Calculated properties

Compound, Space group, Method, Remark, Result, experiment
hafnium monohydride, #129, DFT (r2SCAN), -, crystal density 11.95 g/cm3; cohesive energy per atom 4.74 eV per atom; DOS at the Fermi level 0.49 per eV per atom, -
scandium chloride, #148, DFT (r2SCAN), -, crystal density 2.28 g/cm3; formation energy with respect to competing phases -762 meV per atom, density = 2.4 g/cm³ (298 K)
BAsO₃, #9, DFT (r2SCAN), -, E_f -1.9 eV per atom, -
SrCa₃Pt, #38, DFT (r2SCAN), -, crystal density 3.46 g/cm3; formation energy with respect to competing phases 52 meV per atom; cohesive energy per atom 3.21 eV per atom; DOS at the Fermi level 0.58 per eV per atom, -
MgPd₃H, #221, "PET-OMAD, Reuss's bound at 300 K, on a structure that the potential relaxed and DFT didn't", -, MLFF Reuss bound on the bulk modulus at T = 300 K 133 GPa, -
NbBeSi, P63/mmc, DFT (r2SCAN), -, crystal density 5.58 g/cm3; formation energy with respect to competing phases 60 meV per atom; cohesive energy per atom 5.40 eV per atom; DOS at the Fermi level 0.32 per eV per atom, -
lithium metaborate, #92, hybrid DFT (HSE06), -, calculated lowest direct bandgap 9.64 eV, LiBO2 (P21/c): optical gap = 7.56 eV (vacuum-UV transmission cutoff)
KSeCN, P21/c, r2SCAN+rVV10, -, crystal density 2.57 g/cm3; formation energy with respect to competing phases 153 meV per atom; cohesive energy per atom 4.45 eV per atom, density = 2.347 g/cm³
NaReN2, P21/m, hybrid DFT (HSE06), -, calculated VBM–CBM gap 0.0 eV, -
double perovskite Ba₂CaMoO₆, -, "r2SCAN with independent particles and HSE06's gap, where absorption reaches 1 per μm", 0.41 eV above the gap, absorption onset (α = 1 μm⁻¹) 3.87 eV, -
AgHgSI, #51, "r2SCAN+D4, averaged at 300 K", -, mean hole effective mass mh* 1.74 m0, -
TaW₂Te₆, #8, vdW-DF-cx, -, V/N 25 A^3/atom, -
KAcSiSe₄, #4, hybrid DFT (HSE06), -, calculated VBM–CBM gap 3.1 eV, -
LiAgGe₂Cl₆, #146, DFT (r2SCAN), -, E_f -1.1 eV per atom, -
LiUSiO₅, #9, PBEsol+U, without LO-TO splitting, highest Γ-point phonon frequency 967 1/cm, -
PtTe, #166, r2SCAN+rVV10, -, crystal density 11.26 g/cm3; formation energy with respect to competing phases 154 meV per atom; cohesive energy per atom 4.53 eV per atom; DOS at the Fermi level 0.49 per eV per atom, -